DFT results

According to r²SCAN+rVV10, BaKSb in P6₃/mmc, no. 194 has a calculated VBM–CBM gap of 0.64 eV. According to r²SCAN+U, W₂Ni₅O₁₂ in R-3, no. 148 has a calculated VBM–CBM gap of 0.00 eV. At the HSE06 level, ordered K₀.₅Na₀.₅CuO₂ in P2/m, no. 10 shows a calculated VBM–CBM gap of 2.34 eV. According to HSE06, BeLa₂O₄ in P2₁/m, no. 11 has a calculated VBM–CBM gap of 5.57 eV. According to r2SCAN, ZrLi₂SiO₅ in P4/nmm, no. 129 has a calculated VBM–CBM gap of 5.37 eV. According to r²SCAN+U, Ga₂Fe₃Li₅O₁₀ in Pm, no. 6 has a calculated VBM–CBM gap of 3.32 eV. At the PBE level, SnNi₅Te₂ in I4/mmm, no. 139 shows a calculated VBM–CBM gap of 0.00 eV. At the HSE06 level, ZrSi2S6 in C222 shows a calculated VBM–CBM gap of 2.89 eV. According to r2SCAN, Au₃Ag₃K₂S₄ in P-3m1, no. 164 has a calculated VBM–CBM gap of 1.76 eV. According to PBE, Ta5B4C in Pmmn has a calculated VBM–CBM gap of 0.00 eV. At the HSE06 level, LiSiON in Cc, no. 9 shows a calculated VBM–CBM gap of 5.73 eV. At the r2SCAN level, NbNaSe₂ in R3m, no. 160 shows a calculated VBM–CBM gap of 0.70 eV. According to r²SCAN+U+rVV10, MoMnI₆ in R3, no. 146 has a calculated VBM–CBM gap of 0.00 eV. At the r²SCAN+rVV10 level, Cs2Se in Pnma shows a calculated VBM–CBM gap of 2.51 eV. At the HSE06 level, Cu₂Lu₃Li₇As₆ in P31m, no. 157 shows a calculated VBM–CBM gap of 0.51 eV. According to HSE06, KCsO in P4/nmm, no. 129 has a calculated VBM–CBM gap of 2.86 eV. At the HSE06 level, BaIn2Te4 in Cccm shows a calculated VBM–CBM gap of 1.67 eV. According to HSE06, TlRbSeO₃ in P-3m1, no. 164 has a calculated VBM–CBM gap of 3.81 eV. According to HSE06, Ni₃K₂Te₄ in Fmmm, no. 69 has a calculated VBM–CBM gap of 1.01 eV. According to r2SCAN, YAg₂Te₂I in R3m, no. 160 has a calculated VBM–CBM gap of 1.56 eV. According to r²SCAN+U, samarium manganite in R-3, no. 148 (remark: 4f levels left out) has a calculated VBM–CBM gap of 0.11 eV. According to HSE06, PdKS₂ in P2/m, no. 10 has a calculated VBM–CBM gap of 2.21 eV. According to HSE06, BaSbO₃ in R-3, no. 148 has a calculated VBM–CBM gap of 1.55 eV. In experiments on BaSbO3 (breathing-distorted cubic perovskite, Fm-3m), the smallest direct gap is 2.54 eV (powder, 300 K, diffuse reflectance spectroscopy). At the r2SCAN level, TiOF2 in I41 shows a calculated VBM–CBM gap of 4.42 eV. In experiments on TiOF2 (cubic, Pm-3m), the band gap is 2.97 eV (powder, UV-Vis diffuse reflectance). According to HSE06, LiNbO3-type magnesium metastannate has a calculated VBM–CBM gap of 4.23 eV. When MgSnO3 (phase not stated) is measured, the optical gap is 3.38 eV (film, direct allowed, spray-deposited from 1:1 Mg:Sn solution, annealed at 500 C, Tauc plot). According to HSE06, PbIn₂P₂ in P6₃/mmc, no. 194 has a calculated VBM–CBM gap of 0.00 eV. At the r²SCAN+rVV10 level, Be₂MnP₂ in P-4m2, no. 115 shows a calculated VBM–CBM gap of 1.10 eV. According to r2SCAN, Mn₃Rb₂S₄ in Ibam, no. 72 has a calculated VBM–CBM gap of 2.24 eV. According to HSE06, ordered Na₀.₅Li₀.₅AsS₂ in P1, no. 1 has a calculated VBM–CBM gap of 2.13 eV. At the r2SCAN level, Er₄Sr₃O₉ in R3, no. 146 (remark: 4f levels left out) shows a calculated VBM–CBM gap of 4.18 eV. According to HSE06, CeNa₂F₆ in P321, no. 150 has a calculated VBM–CBM gap of 4.45 eV. At the PBE level, BiLu₂LaO₆ in R3, no. 146 shows a calculated VBM–CBM gap of 3.22 eV.